Computed values

| Formula | Symmetry | System | Theory | Remark | Electronic contribution to the dielectric constant | experimental value |
|---|---|---|---|---|---|---|
| DyFeO3 | Pnma | - | HSE06 | - | 4.98 | - |
| cubic strontium difluoride | - | - | r2SCAN0 | - | 2.06 | electronic permittivity 2.07 (on a single crystal) |
| rock salt lithium bromide | - | - | r2SCANh | - | 3.17 | electronic permittivity 3.16 |
| zinc-blende ZnS | F-43m | - | r2SCAN+D3 | - | 5.43 | electronic permittivity 5.07 (zincblende) |
| CaCuP2O7 | #14 | - | HSE06+D3 | - | 2.85 | - |
| chalcopyrite zinc germanium diphosphide | - | - | LDA | - | 12.3 | electronic permittivity 10.07 (chalcopyrite) |
| double perovskite strontium yttrium tantalate | - | - | RPBE | - | 4.31 | - |
| monteponite (cadmium monoxide) | - | - | HSE06+D3 | - | 5.11 | electronic permittivity 5.4 |
| Na2MoO4 | Fd-3m | - | revPBE+D3 | - | 2.87 | - |
| Na2W2O7 (disodium ditungstate) | #64 | - | revPBE+D3 | D3 may have made this false | 3.19 | - |
| Sr(N3)2 (strontium diazide) | #70 | r2SCAN-D4 optimized structure | r2SCAN | - | 2.84 | - |
| CaV2O6 | C2/m | - | r2SCAN | - | 3.74 | - |
| 2H-MoSe2 | P63/mmc | - | r2SCAN+D3 | - | 13.0 | electronic permittivity 17.1 (2H, in the basal plane, infrared reflectivity) |
| orthorhombic holmium ferrite | - | - | PBEsol | - | 15.7 | - |
| powellite (calcium molybdenum oxide) | - | - | HSE06+D3 | - | 3.58 | - |
| C | Fd-3m | - | r2SCAN+D3 | - | 5.77 | electronic permittivity 5.66 (diamond) |
| Li2GeO3 | Cmc21 | on the r2SCAN structure | r2SCAN with independent particles and r2SCAN's gap | - | 2.99 | - |
| CaTe2O5 | P21/c | - | r2SCAN | - | 3.55 | - |
| B3 beryllium telluride | - | - | PBE+D3 | - | 7.50 | electronic permittivity 6.9 |
| PbHfO3 | Pbam | - | HSE06+D3 | - | 5.24 | - |
| wurtzite aluminium nitride | - | - | PBE+D3 | - | 4.51 | electronic permittivity 4.6 |
| Mg2Si (dimagnesium silicide) | #225 | - | PBEsol | - | 15.5 | electronic permittivity 13.3 |
| thenardite (disodium sulfate) | - | - | BLYP | - | 2.22 | - |
| ZrTe3O8 | #206 | - | B3LYP | - | 3.91 | - |
| ScF3 | Pm-3m | - | PBEsol | - | 2.25 | - |
| Ca2AlNbO6 | P21/c | - | PBEsol | - | 4.63 | - |
| scheelite lithium gadolinium tetrafluoride | - | - | RPBE | - | 2.36 | - |
| NiO (nickelous oxide) | #225 | using the r2SCAN+U-optimized structure | r2SCAN+U with independent particles and HSE06's gap | - | 4.78 | electronic permittivity 5.4 |
| Be3Al2Si6O18 (beryllium aluminium silicate) | #192 | - | BLYP | - | 2.50 | - |
| ordered scheelite-type bismuth iron molybdate | - | - | PBE+U | - | 5.83 | - |
| LiMnPO4 | Pnma | on the r2SCAN+D3 structure | HSE06 | on the structure from r²SCAN+D3 | 2.81 | - |
| wolframite-type manganese(II) molybdate | - | - | PBE0 | - | 5.10 | - |